At the PBEsol level, trigonal B₂NP (P3m1) shows an elastic constant C44 of 166.0 GPa.

According to MACE-MPA-0 (machine-learned potential), trigonal Hf₂ZrBa₃O₉ (P-3m1) has an elastic constant C44 of 98.67 GPa.

In experiments on Te (P3121), the C44 is 31.4 GPa (trigonal, adiabatic), the Poisson's ratio is 0.33 (hexagonal), the longitudinal speed of sound is 2610 m/s, or 2.61 km/s, the transverse speed of sound is 1.41 km/s (polycrystal, 98% dense, ultrasonic pulse-echo) and the Debye temperature is 153 K (low temperature limit). At the optB88-vdW level, t-Te shows an elastic constant C44 of 33.89 GPa, a Poisson's ratio (Hill average) of 0.243, a longitudinal speed of sound in a polycrystal of 2.868 km/s, a transverse speed of sound in a polycrystal of 1.672 km/s and an elastic Debye temperature of 169.3 K.

According to SevenNet-l3i5 (machine-learned potential), rhombohedral TiFe₂PbO₆ (R3) has an elastic constant C44 of 36.00 GPa, a Poisson's ratio (Hill average) of 0.344, a longitudinal speed of sound in a polycrystal of 5.523 km/s, a transverse speed of sound in a polycrystal of 2.696 km/s and an elastic Debye temperature of 394.0 K.

According to PET-OMat-S (machine-learned potential), trigonal Co₂RuSi₆ (P-3m1) has an elastic constant C44 of 66.40 GPa, a Poisson's ratio (Hill average) of 0.345, a longitudinal speed of sound in a polycrystal of 6.529 km/s, a transverse speed of sound in a polycrystal of 3.176 km/s and an elastic Debye temperature of 444.7 K.

As measured, Zr (P6/mmm) has a Poisson's ratio of 0.311 (ultrasonic velocities), a longitudinal speed of sound of 4.996 km/s (polycrystal, ultrasonic interferometry at about 7-11 GPa), a transverse speed of sound of 2.616 km/s (polycrystal, ultrasonic interferometry at about 7-11 GPa) and a Debye temperature of 306.1 K (polycrystal, from elastic constants, from ultrasonic speeds at about 7-11 GPa). According to CHGNet 0.3.0 (machine-learned potential), omega-phase Zr has an elastic constant C44 of 3.70 GPa, a Poisson's ratio (Hill average) of 0.450, a longitudinal speed of sound in a polycrystal of 4.093 km/s, a transverse speed of sound in a polycrystal of 1.235 km/s and an elastic Debye temperature of 147.0 K.

According to MACE-MPA-0 (machine-learned potential), tetragonal Nb₂HfCN₂ (I4mm) has an elastic constant C44 of 92.46 GPa, a Poisson's ratio (Hill average) of 0.306, a longitudinal speed of sound in a polycrystal of 6.943 km/s, a transverse speed of sound in a polycrystal of 3.673 km/s and an elastic Debye temperature of 543.6 K.

At the SevenNet-l3i5 (machine-learned potential) level, PbGe (P63mc) (on the lattice of SnGe) shows an elastic constant C44 of 5.77 GPa, a Poisson's ratio (Hill average) of 0.474, a longitudinal speed of sound in a polycrystal of 3.635 km/s, a transverse speed of sound in a polycrystal of 0.808 km/s and an elastic Debye temperature of 89.30 K.

According to PET-OMat-S (machine-learned potential), tetragonal HgCdTe₂ (P-4m2) has an elastic constant C44 of 19.17 GPa, a Poisson's ratio (Hill average) of 0.322, a longitudinal speed of sound in a polycrystal of 2.806 km/s, a transverse speed of sound in a polycrystal of 1.438 km/s and an elastic Debye temperature of 144.3 K.

According to SevenNet-0 (machine-learned potential), KNaTa2O6 (P4/mmm) has an elastic constant C44 of 76.11 GPa.

At the PET-MAD-S 1.6 (machine-learned potential) level, trigonal TaScP₂ (P-3m1) shows an elastic constant C44 of 108.8 GPa.

In experiments on unstrained CdTe (zinc blende, F-43m), the Debye temperature is 163 K (from elastic constants). In experiments on unstrained CdTe (zincblende, F-43m), the longitudinal speed of sound is 3.35 km/s and the transverse speed of sound is 1.7 km/s (300 K). At the PBE level, cinnabar-type CdTe (at the lattice parameters of HgTe) shows an elastic constant C44 of 15.68 GPa, a longitudinal speed of sound in a polycrystal of 2.961 km/s, a transverse speed of sound in a polycrystal of 1.587 km/s and an elastic Debye temperature of 163.2 K.

At the PET-OMAD-S (machine-learned potential) level, tetragonal InScN₂ (I4₁/amd) shows an elastic constant C44 of 130.9 GPa, a Poisson's ratio (Hill average) of 0.247, a longitudinal speed of sound in a polycrystal of 7.032 km/s, a transverse speed of sound in a polycrystal of 4.074 km/s and an elastic Debye temperature of 589.6 K.

At the SevenNet-0 (machine-learned potential) level, C3Si (P-4m2) (remark: doubtful: it relaxed to a cell whose proportions differ from the given one's by over 8%) shows an elastic constant C44 of 250.9 GPa, a Poisson's ratio (Hill average) of 0.210, a Vickers hardness (empirical estimate) of 32.03 GPa, a longitudinal speed of sound in a polycrystal of 13.08 km/s, a transverse speed of sound in a polycrystal of 7.920 km/s and an elastic Debye temperature of 1310 K.

According to MACE-MPA-0 (machine-learned potential), tetragonal GaInN₂ (P4/mmm) (at the lattice parameters of InScN₂) has an elastic constant C44 of 118.9 GPa.

At the PBEsol level, Hg3SeTe2 (I-4m2) (on the lattice of Cd3SeTe2) shows an elastic constant C44 of 19.37 GPa, a Poisson's ratio (Hill average) of 0.374, a longitudinal speed of sound in a polycrystal of 2.874 km/s, a transverse speed of sound in a polycrystal of 1.288 km/s and an elastic Debye temperature of 136.0 K.

At the PBEsol level, trigonal Cd₃SSeTe (P3m1) shows an elastic constant C44 of 12.70 GPa, a Poisson's ratio (Hill average) of 0.364, a longitudinal speed of sound in a polycrystal of 3.536 km/s, a transverse speed of sound in a polycrystal of 1.636 km/s and an elastic Debye temperature of 178.9 K.

According to PET-OMat-S+D3(BJ) (machine-learned potential), Mg5SeTe4 (I-4) has an elastic constant C44 of 16.31 GPa.

According to MACE-MPA-0 (machine-learned potential), MnFePtCo9 (P3m1) has an elastic constant C44 of 69.00 GPa.

At the PET-OMat-S+D3(BJ) (machine-learned potential) level, tetragonal ZnCd₂Te₃ (I-4m2) shows an elastic constant C44 of 20.35 GPa, a Poisson's ratio (Hill average) of 0.346, a longitudinal speed of sound in a polycrystal of 3.270 km/s, a transverse speed of sound in a polycrystal of 1.587 km/s and an elastic Debye temperature of 166.5 K.

At the PET-OMat-S (machine-learned potential) level, RePt9 (P-6m2) shows an elastic constant C44 of 34.11 GPa.

At the PET-OMat-S (machine-learned potential) level, tetragonal MoReO₆ (P4/mmm) shows an elastic constant C44 of 100.0 GPa, a Poisson's ratio (Hill average) of 0.234, a longitudinal speed of sound in a polycrystal of 8.333 km/s, a transverse speed of sound in a polycrystal of 4.911 km/s and an elastic Debye temperature of 676.0 K.

According to PBEsol, tetragonal NbInBa₂O₆ (P4/mmm) has an elastic constant C44 of 72.27 GPa, a Poisson's ratio (Hill average) of 0.263, a longitudinal speed of sound in a polycrystal of 6.195 km/s, a transverse speed of sound in a polycrystal of 3.511 km/s and an elastic Debye temperature of 479.5 K.

At the MACE-MPA-0 (machine-learned potential) level, ScYN2 (P4/mmm) shows an elastic constant C44 of 149.0 GPa.

At the PET-OMat-S (machine-learned potential) level, CdSnPAs (R3m) shows an elastic constant C44 of 17.21 GPa.

At the SevenNet-0 (machine-learned potential) level, trigonal ZnCuO₂ (P3m1) shows an elastic constant C44 of 21.86 GPa, a Poisson's ratio (Hill average) of 0.413, a longitudinal speed of sound in a polycrystal of 5.264 km/s, a transverse speed of sound in a polycrystal of 2.023 km/s and an elastic Debye temperature of 297.9 K.

According to EAM (force field), rhombohedral PdCoFe₂ (R3m) has an elastic constant C44 of 44.34 GPa, a Poisson's ratio (Hill average) of 0.352, a longitudinal speed of sound in a polycrystal of 4.800 km/s, a transverse speed of sound in a polycrystal of 2.294 km/s and an elastic Debye temperature of 330.8 K.

At the LDA level, tetragonal CuS (P4₂/mmc) shows an elastic constant C44 of -9.07 GPa.

According to EAM (force field), trigonal CuCoFe (P3m1) has an elastic constant C44 of 38.45 GPa, a Poisson's ratio (Hill average) of 0.356, a longitudinal speed of sound in a polycrystal of 4.858 km/s, a transverse speed of sound in a polycrystal of 2.297 km/s and an elastic Debye temperature of 340.3 K.

At the SevenNet-0+D3(BJ) (machine-learned potential) level, trigonal MgSiNSb (P3m1) (remark: doubtful: it relaxed to a cell whose proportions differ from the given one's by over 8%) shows an elastic constant C44 of 11.77 GPa.

At the PET-OMat-S (machine-learned potential) level, trigonal Ga₃NPAs (P3m1) shows an elastic constant C44 of 41.32 GPa.

At the GFN1-xTB (tight binding) level, trigonal AlGaIn₆N₈ (P3m1) shows an elastic constant C44 of 26.71 GPa.